In the lab, RuSi (P213) shows a band gap of 0.31 eV (activated resistivity). Calculations on ruthenium monosilicide (#216) with HSE06 yield a theoretical smallest direct band-gap energy E_g,dir of 0.50 eV. With HSE06, we obtain for Be3Se2S (Cmc21) a theoretical smallest direct band-gap energy E_g,dir of 4.23 eV, a theoretical band gap with SOC of 4.11 eV, a density ρ of 3.73 g/cc and an energy above the convex hull of competing phases of 14 meV per atom. Calculations on YSbSe3 (#36) with r2SCAN yield a theoretical smallest direct band-gap energy E_g,dir of 1.98 eV. As measured, FeP4 (monoclinic, P21/c) has a band gap of 0.32 eV (300 K, thermal gap, twice the resistivity activation energy, resistivity vs temperature). Calculations on β-FeP4 (C2/c) with HSE06 yield a theoretical smallest direct band-gap energy E_g,dir of 1.85 eV. Calculations on ordered Hg0.5Zn0.5BeS2 (#121) with HSE06 yield a theoretical smallest direct band-gap energy E_g,dir of 3.13 eV. With r2SCAN+rVV10, we obtain for Na9CoGe6O18 (#146) (non-spin-polarized) a theoretical smallest direct band-gap energy E_g,dir of 2.30 eV. With HSE06, we obtain for Si2OS3 (#118) a theoretical smallest direct band-gap energy E_g,dir of 3.91 eV. Calculations on Na3PO4 (Pmn21) with PBEsol yield a theoretical smallest direct band-gap energy E_g,dir of 3.99 eV. Calculations on CuBO2 (#122) with HSE06 yield a theoretical smallest direct band-gap energy E_g,dir of 3.09 eV, a density ρ of 5.50 g/cc and an energy above the convex hull of competing phases of 218 meV per atom. Calculations on Cu2MnSnO4 (#10) with HSE06 yield a theoretical smallest direct band-gap energy E_g,dir of 1.66 eV. Calculations on orthopyroxene zinc metasilicate with r2SCAN yield a theoretical smallest direct band-gap energy E_g,dir of 4.20 eV. With HSE06, we obtain for strontium peroxide (#205) a theoretical smallest direct band-gap energy E_g,dir of 5.18 eV. Calculations on KBaBiHgO6 (#119) with r2SCAN yield a theoretical smallest direct band-gap energy E_g,dir of 0.50 eV. Calculations on FeOs2GaAlSi3 (#2) with HSE06 yield a theoretical smallest direct band-gap energy E_g,dir of 1.00 eV. As measured, Ba2YNbO6 (Fm-3m) has a band gap of 3.8 eV (powder, diffuse reflectance). With r2SCAN, we obtain for double perovskite BYNO a theoretical smallest direct band-gap energy E_g,dir of 3.53 eV. With r2SCAN+rVV10, we obtain for VRhGe (#216) a theoretical smallest direct band-gap energy E_g,dir of 1.22 eV.